Computed values

[r2SCAN+D3(BJ)] TiBr2Cl [Amm2]: formation energy = -1.73 eV/atom
[PBEsol] ZrTaSi3C5 [Cm]: formation energy = 0.00 eV/atom
[BEEF-vdW] TiTaNiSi3 [Amm2]: formation energy = -0.40 eV/atom
[HSE06] orthorhombic Ag3Sn (remark: doubtful: it includes the strain energy of another functional's geometry): formation energy = -0.03 eV/atom; vs measured: formation enthalpy = -18.8 kJ/mol (extrapolated from measurements at 327 to 427 K, at 298 K, by electromotive force measurements)
[r²SCAN] GeSb2S4 [I-4m2]: formation energy = -0.14 eV/atom
[LDA] Ru3As [Pm-3n] (remark: doubtful: it includes the strain energy of another functional's geometry): formation energy = 0.59 eV/atom
[LDA] SnGe2SeTe2 [Immm] (remark: doubtful: it includes the strain energy of another functional's geometry): formation energy = -0.17 eV/atom
[rev-vdW-DF2] GaAlN2 [P-3m1]: formation energy = -0.86 eV/atom
[LDA] TaFe2B [Cmcm] (remark: doubtful: it includes the strain energy of another functional's geometry): formation energy = -0.50 eV/atom
[LDA] VPt2S6 [P-3m1] (remark: doubtful: it includes the strain energy of another functional's geometry): formation energy = -0.64 eV/atom
[PET-OMat-S (machine-learned potential)] NiAg6 [I4/mmm]: formation energy = 0.08 eV/atom
[r²SCAN] Cd3MgO [Pm-3m]: formation energy = -0.14 eV/atom
[PBEsol] Mg2Cd6S7Se [P3m1]: formation energy = -0.80 eV/atom
[PBEsol] Al4NP2Sb [Pm]: formation energy = -0.38 eV/atom
[PET-OMat-S (machine-learned potential)] BaCu2As2 [P4/nmm]: formation energy = -0.50 eV/atom
[rev-vdW-DF2] GeSe [P63/mmc]: formation energy = -0.17 eV/atom; vs measured: GeSe (Pnma): formation enthalpy = -50.3 kJ/mol (298.15 K, fluorine combustion calorimetry)
[r²SCAN] Sc2SnSb [Cmcm]: formation energy = -0.90 eV/atom
[SCAN] Ag2TlNbO4 [I-42m] (remark: doubtful: it relaxed to a cell whose proportions differ from the given one's by over 8%): formation energy = -1.40 eV/atom
[PBEsol] Ru6Al5P [Immm]: formation energy = -0.66 eV/atom
[GAM] Sn4FeAl2O [P-3m1] (remark: doubtful): formation energy = 0.06 eV/atom
[PET-OMat-S (machine-learned potential)] Rh4NiAg5 [P3m1]: formation energy = 0.17 eV/atom
[r²SCAN] Sc6P4SeS [C2]: formation energy = -1.86 eV/atom
[RPA@r2SCAN] CaCdO2 [P4/mmm]: formation energy = -2.27 eV/atom
[HSE06] Zr3TiTa2Ge4 [Amm2]: formation energy = -0.79 eV/atom
[r²SCAN] PbHg5S4Se2 [P3m1] (remark: doubtful): formation energy = -0.23 eV/atom
[LDA] Ca2AgAuAs2 [P-6m2] (remark: doubtful: it includes the strain energy of another functional's geometry): formation energy = -0.85 eV/atom
[PBEsol] Al8N2AsP3Sb2 [C2]: formation energy = -0.53 eV/atom
[r2SCAN+rVV10] WMoRu5Ag [Amm2] (remark: doubtful: it includes the strain energy of another functional's geometry): formation energy = 0.15 eV/atom
[HSE06] KMgBiI6 [P312]: formation energy = -1.06 eV/atom
[MACE-MPA-0 (machine-learned potential)] orthorhombic KCN [Pmmn] (remark: doubtful: it relaxed to a cell whose proportions differ from the given one's by over 8%): formation energy = -0.32 eV/atom; vs measured: KCN (Fm-3m): formation enthalpy = -114 kJ/mol (298 K)
[PET-OMAD-S+D3(BJ) (machine-learned potential)] Ga6Se5S [P3m1]: formation energy = -0.55 eV/atom
[LDA] In2AlP3 [Cm] (remark: doubtful: it includes the strain energy of another functional's geometry): formation energy = -0.34 eV/atom